[vdW-DF2] Pd2PtSn (#123), biaxial ε∥ = -3%, (001) plane (remark: without LO-TO splitting): top optical phonon = 174 cm-1
[PET-OMAD-S (machine-learned potential)] InGa4N3As2 (R3m) (remark: without LO-TO splitting): top optical phonon = 609 cm-1
[rVV10] hexagonal GST-147, ε_[11-20] = +0.75%, uniaxial (remark: without LO-TO splitting): top optical phonon = 158 cm-1
[DFT (PBEsol)] wolframite-type InVO4 (P2/c), +1.5% biaxial strain in the (001) plane (remark: without LO-TO splitting): top optical phonon = 788 cm-1; vs lab value: unstrained InVO4 (Cmcm): highest zone-centre phonon = 918 cm⁻¹ (Raman)
[DFT (PBEsol)] In4Bi (#164) (remark: without LO-TO splitting): top optical phonon = 117 cm-1
[DFT (PBEsol)] Hg3BiClI2 (#6), constrained to the Cd3BiClI2 lattice (remark: without LO-TO splitting): top optical phonon = 202 cm-1
[DFT (PBEsol)] zinc cyanamide (ZnCN2) (#119) (remark: without LO-TO splitting): top optical phonon = 2111 cm-1
[DFT (PBEsol)] Sr2CaSe3 (#164) (remark: without LO-TO splitting): top optical phonon = 230 cm-1
[PET-OMAD-S (machine-learned potential)] Ba2HgGe (Fm-3m), on the lattice of Sr2HgGe (remark: without LO-TO splitting): top optical phonon = 122 cm-1
[PET-OMat-S (machine-learned potential)] ordered GeSe0.5Te0.5 (#25) (remark: without LO-TO splitting): top optical phonon = 167 cm-1
[r2SCAN meta-GGA] rock-salt BaTe (Fm-3m), +0.75% biaxial strain in the (001) plane (remark: without LO-TO splitting): top optical phonon = 96 cm-1
[PET-OMat-S (machine-learned potential)] B19 WIr (#51), biaxial ε∥ = +1.5%, (100) plane (remark: without LO-TO splitting): top optical phonon = 175 cm-1